Simulation summary

Task: estimate the r2SCAN+U+rVV10 result for Tc<sub>3</sub>ScCu<sub>3</sub>PrO<sub>12</sub> in R-3.
Answer: crystal density 6.62 g/cc and E<sub>compound</sub> − E<sub>competing</sub> phases -18 meV atom⁻¹

Task: estimate the DFT-r2SCAN result for Rh<sub>13</sub>La<sub>8</sub>C<sub>6</sub> in P1 (spin polarization neglected).
Answer: volume 17.9 Å³/atom

Q: What does DFT-r2SCAN give for silver aluminum sulfide in P-4m2?
A: The incompressibility is 71 GPa.

Q: What does DFT-HSE06 give for Mo<sub>2</sub>CaO<sub>4</sub> in I-4m2?
A: The calculated smallest direct band-gap energy E<sub>g</sub>,dir is 2.27 eV, the crystal density is 5.83 g/cc and the E<sub>compound</sub> − E<sub>competing</sub> phases is 131 meV atom⁻¹.

Q: What does DFT-r2SCAN give for Ti<sub>2</sub>ZrC in R-3m?
A: The volume is 15.6 Å³/atom.

Q: What does DFT-r2SCAN give for cubic cesium germanium iodide in Pm-3m?
A: The volume is 41.9 Å³/atom.
Experimentally, CsGeI3 (R3m) has a volume of 42.79 Å³/atom (293 K, diffraction).

Task: estimate the DFT-r2SCAN result for BaGe<sub>2</sub>O<sub>4</sub> in P2<sub>1</sub>/c.
Answer: calculated band gap 4.01 eV

Task: estimate the r2SCAN+DMFT at 600 K with a fixed double counting result for Al<sub>10</sub>Co<sub>3</sub>Fe<sub>7</sub> in P2/m (double counting: fixed, bands: r2scan, kelvin: 600).
Answer: relative DMFT spectral weight of the magnetic ions at the poorer gap edge (taken as 0 for no gap or a gap set by a wide band) 0.00 %

Q: What does DFT-r2SCAN give for copper aluminum disulfide in C222?
A: The magnetic moment per atom is 0.00 μB/atom.

Task: estimate the r2SCAN+U result for V<sub>2</sub>NiO<sub>5</sub> in Amm2.
Answer: magnetic moment per atom 0.00 μB/atom

Q: What does r2SCAN+rVV10 give for SnAg<sub>3</sub>LaO<sub>5</sub> in P-1?
A: The volume is 15.7 Å³/atom.

Task: estimate the r2SCAN+U result for WBiO<sub>4</sub> in P2<sub>1</sub>.
Answer: formation energy per atom -1.87 eV atom⁻¹

Q: What does r2SCAN+U give for FeCuKO<sub>2</sub>F<sub>2</sub> in P4/nmm?
A: The rigidity modulus is 32 GPa and the E-modulus is 84 GPa.

Q: What does DFT-r2SCAN give for Hf<sub>5</sub>B<sub>2</sub> in P-6m2?
A: The crystal density is 12.81 g/cc, the E<sub>compound</sub> − E<sub>competing</sub> phases is 4 meV atom⁻¹, the energy of cohesion is 6.77 eV atom⁻¹ and the N(E<sub>F</sub>) is 0.40 per eV per atom.

Q: What does r2SCAN+rVV10 give for Ca5P3 in P63/mcm (remark: the magnetic order is undecided)?
A: The maximum local magnetic moment is 0.06 μB, the spontaneous magnetization is 0.06 T and the absolute DOS spin polarization at E<sub>F</sub> is 6 %.

Q: What does DFT-r2SCAN give for NiCo<sub>2</sub>V<sub>2</sub>Ti<sub>9</sub>C<sub>11</sub> in P4/mmm?
A: The incompressibility is 249 GPa.

Task: estimate the DFT-r2SCAN result for Cu<sub>2</sub>Ti<sub>4</sub>Ba in Cmmm (remark: the magnetic order is undecided).
Answer: magnetic moment per atom 0.03 μB/atom

Q: What does HSE06+D3 give for C<sub>6</sub>O<sub>3</sub>N<sub>6</sub> in P2<sub>1</sub>?
A: The formation energy per atom is 0.34 eV atom⁻¹.

Task: estimate the DFT-r2SCAN result for Ir<sub>3</sub>Fe(11-20) in P6<sub>3</sub>/mmc.
Answer: workfunction 4.92 eV

Task: estimate the DFT-r2SCAN result for Fe<sub>6</sub>Ge<sub>2</sub>B in P-62m.
Answer: volume 11.4 Å³/atom

Q: What does DFT-HSE06 give for VThO<sub>4</sub> in Cmc2<sub>1</sub>?
A: The calculated smallest direct band-gap energy E<sub>g</sub>,dir is 2.64 eV, the crystal density is 8.05 g/cc and the E<sub>compound</sub> − E<sub>competing</sub> phases is 70 meV atom⁻¹.

Q: What does DFT-r2SCAN give for Be<sub>23</sub>Si<sub>5</sub>N<sub>22</sub>(010) in Pmm2?
A: The surface formation energy is 1.77 J/m².

Q: What does DFT-r2SCAN give for CuRu in P-3m1?
A: The volume is 12.8 Å³/atom.

Q: What does DFT-r2SCAN give for VYLiO<sub>4</sub> in Cmcm?
A: The crystal density is 3.98 g/cc, the E<sub>compound</sub> − E<sub>competing</sub> phases is 109 meV atom⁻¹ and the energy of cohesion is 6.08 eV atom⁻¹.

Task: estimate the r2SCAN+rVV10 result for IrMnGe in P6<sub>3</sub>/mmc.
Answer: maximum local magnetic moment 3.80 μB, spontaneous magnetization 0.00 T, absolute DOS spin polarization at E<sub>F</sub> 0.00 % and energetic preference for ferromagnetism over the lowest-lying alternative ordering -12 meV per magnetic atom

Task: estimate the DFT-r2SCAN result for Al<sub>2</sub>RhFe in P4/mmm.
Answer: formation energy per atom -0.67 eV atom⁻¹

Q: What does DFT-r2SCAN give for AlHfMg in P-6?
A: The volume is 19.9 Å³/atom.

Task: estimate the DFT-r2SCAN result for Ga<sub>3</sub>CrV<sub>4</sub> in P4/mmm.
Answer: maximum local magnetic moment 2.09 μB, spontaneous magnetization 0.00 T and absolute DOS spin polarization at E<sub>F</sub> 0.00 %

Task: estimate the DFT-r2SCAN result for PtNi<sub>4</sub>Co<sub>4</sub> in I4/mmm.
Answer: rigidity modulus 101 GPa and E-modulus 264 GPa

Task: estimate the r2SCAN+U result for K<sub>2</sub>Fe<sub>5</sub>Ge<sub>6</sub>O<sub>22</sub>H<sub>3</sub> in P3.
Answer: crystal density 4.93 g/cc and E<sub>compound</sub> − E<sub>competing</sub> phases 44 meV atom⁻¹

Q: What does DFT-r2SCAN give for TlPm<sub>3</sub>Ca<sub>3</sub>CSbN in P4mm?
A: The incompressibility is 66 GPa.

Task: estimate the DFT-HSE06 result for the sodium gallium telluride NaGaTe2 in I-42d.
Answer: calculated band gap 2.32 eV